zinc-blende gallium phosphide, (110) face, 7.8 Å thin film; PBE0@PBE; ionization energy: 6.2 eV [measured: ionisation energy = 6.01 eV ((110) face)]
monoclinic RuNbO4 [P21/c, No. 14]; rSCAN; calculated bandgap energy: 0.0 eV
CuNi, (101)-oriented film, roughly 8 Å in thickness, corresponding to a {111} face of the cubic parent; DFT-LDA; a-axis length: 2.441 Å; unit cell dimension b: 4.271 Å; nearest-neighbor distance averaged over all atoms: 2.406 Å; thickness t measured between outermost atomic centres: 6.041 Å
ZrGeTe4 [Cmc21], (110) surface, 7.7 Å film; HSE06@PBE; electron affinity χ: 4.1 eV